First-principles data

Crystal  Space group  System  Theory  Remark  Result  measured
α-aluminum(III) oxide  -  beryllium-for-aluminum substitution (Be_{Al})  r2SCAN with HSE06 band edges  -  transition level above valence band (0/-1) 2.13 eV; transition level below conduction band (0/-1) 5.96 eV  -
Al2 Ga1 P3  Cc  (Al_Ga + Ga_Al) defect complex, charge: 0  r2SCAN  -  energy to exchange two nearby atoms -0.01 eV  -
diamond-cubic elemental silicon  -  diffusion of interstitial tungsten, charge state 0  RPA+ on r2SCAN's orbitals  At the highest saddle the closed shell isn't the lowest electronic state; If the spin changes on the way, to 2 unpaired electrons, the barrier in r2SCAN could be as low as 2.33 eV; If the spin changes on the way, to 2 unpaired electrons, the barrier in HSE06 could be as low as 2.27 eV; If the spin changes on the way, to 4 unpaired electrons, the barrier in r2SCAN in the smaller cell could be as low as 2.49 eV; r2SCAN's gap at that k-point is only 0.19 eV in one structure, and the RPA is unsure at small gaps  migration barrier (in all three dimensions) 2.62 eV  -
Mg2ZnO3  Cmc21  interstitial H, in the growth that favours it most  r2SCAN with HSE06 band edges  -  formation energy with Fermi level in mid gap 0.91 eV  -
barium zinc niobium oxide (Ba3ZnNb2O9)  P-3m1  potassium-for-barium substitution (K_{Ba}), 2d position, fractional coordinates 1/3, 2/3, 0.34, growth conditions that best promote this defect  r2SCAN with HSE06 band edges  -  formation energy with Fermi level in mid gap 0.00 eV  -
ErCuS₂  Pnma  erbium on the copper site  r2SCAN with HSE06 band edges  -  unpaired electrons outside 4f shells (charge +2) 0.00; unpaired electrons outside 4f shells (charge +1) 1  -
Ca3SeS2  P-3m1  Li on Ca's site, site 2d at 1/3 2/3 0.33  r2SCAN with HSE06 band edges  further charges may be stable  transition level above valence band (0/-1) 0.62 eV; transition level below conduction band (0/-1) 2.48 eV  -
ordered In0.125Ga0.875N  Cm  indium monovacancy (V_{In}), host decomposition products as atomic reservoirs  r2SCAN with HSE06 band edges  -  formation energy with Fermi level at valence band top (charge +3) 3.60 eV; formation energy with Fermi level at valence band top (charge +2) 4.43 eV; formation energy with Fermi level at valence band top (charge 0) 5.61 eV; formation energy with Fermi level at valence band top (charge -1) 7.18 eV; formation energy with Fermi level at valence band top (charge -2) 9.25 eV; formation energy with Fermi level at valence band top (charge -3) 11.77 eV  -
stannite copper cobalt germanium sulfide  -  -  r2SCAN  -  volume 18.1 Å³/atom  volume 18.35 Å³/atom (diffraction)
B2 Ir5 Mg2 Ti1  P4/mbm  neutral boron monovacancy (V_{B}), B-rich limit  r2SCAN  -  formation energy 1.77 eV  -
Fe3Ge  Pm-3m  -  r2SCAN  -  volume 12.3 Å³/atom  Fe3Ge (P63/mmc): volume 12.21 Å³/atom (diffraction)
Al1 Fe2 Mo1  Fm-3m  (110)-oriented surface, top layer Al1 Fe2 Mo1, then Al1 Fe2 Mo1  r2SCAN  -  surface energy 2.27 J/m2  -